| formula | symmetry | case | measured | theory | remark | result |
|---|---|---|---|---|---|---|
| YSF | R-3m | - | - | DFT-PBE | - | formation energy -2.99 eV/atom |
| TiNiSb | F-43m | - | - | DFT-r2SCAN | - | formation energy -0.55 eV/atom |
| YFeCo4 | P6/mmm | - | - | DFT-r2SCAN | - | magnetic moment 1.49 μB/atom |
| wurtz-stannite Li2CdSnS4 | - | - | band gap 3.26 eV (orthorhombic) | DFT-HSE06 | - | calculated least direct gap 3.10 eV |
| RbCaSb | P63/mmc | - | - | r2SCAN+rVV10 | - | density 4.12 g/cm³; energy above competing phases 118 meV/atom; cohesive energy 2.82 eV/atom |
| Cs3BiBr6 | I4/m | - | - | DD-RSH-CAM with spin-orbit coupling | - | calculated band gap 4.79 eV |
| TlBa2I5 | Cc | - | - | DFT-PBE | - | formation energy -1.51 eV/atom |
| AlIrS3 | R3c | - | - | r2SCAN+rVV10 | - | density 6.29 g/cm³; energy above competing phases 35 meV/atom; cohesive energy 4.97 eV/atom |
| KZn2As2 | P-3m1 | - | - | DFT-r2SCAN | - | volume 23.4 Å³/atom |
| RbCuCoF7 | Imma | - | - | r2SCAN+U | - | formation energy -2.17 eV/atom |
| LaMoSiH | P4/nmm | - | - | DFT-r2SCAN | - | calculated band gap 0.00 eV |
| NbC | P-6m2 | - | NbC (Fm-3m): cohesive energy 384 kcal/mol, or 8.33 eV per atom; NbC (cubic, Fm-3m): density 7.82 g/cm³ (theoretical (fully dense)) | DFT-r2SCAN | - | density 7.48 g/cm³; energy above competing phases 438 meV/atom; cohesive energy 7.23 eV/atom; states at Fermi level 0.48 per eV per atom |
| LuCrVO7 | R3 | - | - | r2SCAN+U | - | calculated least direct gap 2.57 eV |
| LiRhZnSb | F-43m | - | - | DFT-r2SCAN | - | magnetic moment 0.00 μB/atom |
| MoTeS | F-43m | - | - | r2SCAN+D4 | the magnetic order is undecided | magnetic moment 0.06 μB/atom |
| Ca2ZrBe4Si2 | P-3m1 | ISPIN = 1 | - | DFT-r2SCAN | - | shear modulus 56 GPa; Young's modulus 135 GPa |
| RbCaYF6 | P-6 | - | - | DFT-HSE06 | - | calculated least direct gap 9.36 eV; density 4.36 g/cm³; energy above competing phases 68 meV/atom |
| Na2Pd3H9 | P-3m1 | - | - | DFT-r2SCAN | - | volume 9.2 Å³/atom |
| CdZnCl4 | Imma | - | - | r2SCAN+rVV10 | - | magnetic moment 0.00 μB/atom |
| Li2SrGeS4 | I-42m | - | volume 20.73 Å³/atom (293 K, diffraction) | DFT-PBE | - | volume 21.4 Å³/atom |
| CsHoS2 | P63/mmc | - | - | r2SCAN+rVV10 | 4f moments left out | magnetic moment 0.00 μB/atom |
| La2MgMoO6 | P-1 | - | - | r2SCAN+U | - | shear modulus 65 GPa; Young's modulus 172 GPa |
| LaMnSi | P4/nmm | - | - | DFT-r2SCAN | - | formation energy -0.61 eV/atom |
| Cs2AgAuCl6 | I4/mmm | - | volume 29.98 Å³/atom (diffraction) | DFT-PBE | - | volume 32.1 Å³/atom |